1. SnHf$_{2}$Pb$_{3}$O$_{9}$ (P4/mmm): r2SCAN D$_{calc}$ 9.922 g/cc, ⟨d$_{NN}$⟩ 2.216 angstrom, cell length a 4.114 angstrom, cell parameter along the c axis 12.28 angstrom, Sn-site bond length averaged over the 6 nearest neighbours 2.046 angstrom
2. Cu$_{2}$Pt$_{2}$RhCo (Pmm2): PET-OMat-S (machine-learned potential) (remark: without LO-TO splitting) highest Γ-point phonon frequency 223 cm^-1
3. SnSi$_{2}$C$_{3}$ (P3m1): vdW-DF2 theoretical electronic band gap 0.0 eV
4. Zn$_{2}$CdTe$_{3}$ (C222$_{1}$), (100) biaxial strain, ε = +1.5%: bond-order (force field) E(ε) − E(0) 2.392 meV atom⁻¹, mean in-plane stress σ$_{∥}$ (positive = tensile) 0.851 GPa
5. In$_{3}$AsSb$_{2}$ (Imm2), uniaxially strained by -1.5% along [100]: PBEsol lowest zone-center optical phonon frequency (negative if imaginary) 34.03 cm^-1
6. chernovite-(Y) (YAsO$_{4}$): PBE ε$_{s}$ 10
7. Ni$_{3}$Fe$_{6}$PrDy$_{2}$ (R$\bar{3}$m): PBE ΔE$_{f}$ -0.1 eV per atom
8. BiSb$_{3}$S$_{2}$Te$_{4}$ (Cm), +1.6% [100] uniaxial strain, lateral dimensions fixed: PET-MAD-S 1.6+D3(BJ) (machine-learned potential) E(ε) − E(0) 0.879 meV atom⁻¹, σ (uniaxial, tension positive) 0.556 GPa
9. wurtzite GaP (P63mc): PBEsol+D3(BJ) mean atomic volume 20 Å^3/atom; vs experiment: GaP (F-43m): volume 20.24 Å³/atom (diffraction)
10. PdTe$_{2}$, 2D sheet: r2SCAN (remark: doubtful) reciprocal of the direction-averaged inverse hole effective mass 1.052 m₀
11. Pt: LAK B$_{0}$ 209 GPa; vs experiment: bulk modulus 278.3 GPa (300 K)
12. Al$_{3}$GaPSbAs$_{2}$ (Amm2): r2SCAN+D4 theoretical minimum direct band gap 1.020 eV